{"compound": "Au3AgZn4", "space_group": "R-3m", "method": "DFT (PBEsol)", "formation energy per atom [eV/atom]": -0.20}
{"compound": "HfTiMo₂Si₄", "space_group": "Pm", "method": "DFT (PBEsol)", "formation energy per atom [eV/atom]": -0.58}
{"compound": "WRuAg₂", "space_group": "Cmcm", "method": "optB88-vdW", "remark": "doubtful: it includes the strain energy of another functional's geometry", "formation energy per atom [eV/atom]": 0.50}
{"compound": "TaNi₃Al₂", "space_group": "P4/mmm", "method": "optPBE-vdW", "formation energy per atom [eV/atom]": -0.51}
{"compound": "BaSiS3", "space_group": "C2/m", "method": "MS-PBEl", "formation energy per atom [eV/atom]": -1.39}
{"compound": "Nb₅Ge", "space_group": "Cmmm", "method": "HSE06 hybrid DFT", "remark": "doubtful: it includes the strain energy of another functional's geometry", "formation energy per atom [eV/atom]": -0.23}
{"compound": "BaBeAsH", "space_group": "P3m1", "method": "DFT (PBEsol)", "formation energy per atom [eV/atom]": -0.73}
{"compound": "NaLiBe₂Sb₂", "space_group": "P3̄m1", "method": "r²SCAN+rVV10", "remark": "doubtful: it includes the strain energy of another functional's geometry", "formation energy per atom [eV/atom]": -0.27}
{"compound": "AlPtS2", "space_group": "R-3m", "method": "OFR2", "formation energy per atom [eV/atom]": -0.61}
{"compound": "CaAu₂GaGe", "space_group": "I4mm", "method": "r²SCAN+D3(BJ)", "formation energy per atom [eV/atom]": -0.53}
{"compound": "Rb₄OBrI", "space_group": "I4mm", "method": "HSE06 hybrid DFT", "remark": "doubtful: it includes the strain energy of another functional's geometry", "formation energy per atom [eV/atom]": -1.44}
{"compound": "BeCdO₂", "space_group": "Pmn2₁", "method": "RPA@r²SCAN", "formation energy per atom [eV/atom]": -1.99}
{"compound": "barium dioxide", "space_group": "Fm3̄m", "method": "r2SCAN meta-GGA", "remark": "doubtful: a missing or small moment may come from starting with too little spin, or none", "formation energy per atom [eV/atom]": -1.06, "experiment": "BaO2 (I4/mmm): formation enthalpy -634.2 kJ/mol, or -2.191 eV/atom (298 K, Kubaschewski thermochemical tables)"}
{"compound": "Ga₃AlP₃N", "space_group": "Pmm2", "method": "DFT (PBEsol)", "formation energy per atom [eV/atom]": -0.44}
{"compound": "InGa₃P₃As", "space_group": "Cm", "method": "DFT (PBEsol)", "formation energy per atom [eV/atom]": -0.33}
{"compound": "Ba₄PoTe₃", "space_group": "Pm3̄m", "method": "r2SCAN meta-GGA", "formation energy per atom [eV/atom]": -2.06}
{"compound": "LaBiSc2O6", "space_group": "R3", "method": "SevenNet-l3i5 (machine-learned potential)", "formation energy per atom [eV/atom]": -2.94}
{"compound": "Ba₂SrRuSe₆", "space_group": "I4/m", "method": "r2SCAN meta-GGA", "formation energy per atom [eV/atom]": -1.31}
{"compound": "BaCd2", "space_group": "Fd-3m", "method": "MS-PBEl", "formation energy per atom [eV/atom]": -0.30}
{"compound": "Ge₁₁Si₅", "space_group": "P3m1", "method": "PET-MAD-S 1.6 (machine-learned potential)", "formation energy per atom [eV/atom]": 0.02}
{"compound": "BaAgSiGe₂", "space_group": "I4mm", "method": "PET-OMat-S (machine-learned potential)", "formation energy per atom [eV/atom]": -0.29}
{"compound": "AgAl₅", "space_group": "P2/m", "method": "PET-OMat-S (machine-learned potential)", "formation energy per atom [eV/atom]": -0.01}
{"compound": "GaAl₇N₄Sb₄", "space_group": "R3m", "method": "r²SCAN+D3(BJ)-ATM", "remark": "doubtful: it includes the strain energy of another functional's geometry", "formation energy per atom [eV/atom]": -0.53}
{"compound": "SrGa4Se7", "space_group": "C2/c", "method": "r2SCAN meta-GGA", "formation energy per atom [eV/atom]": -0.95}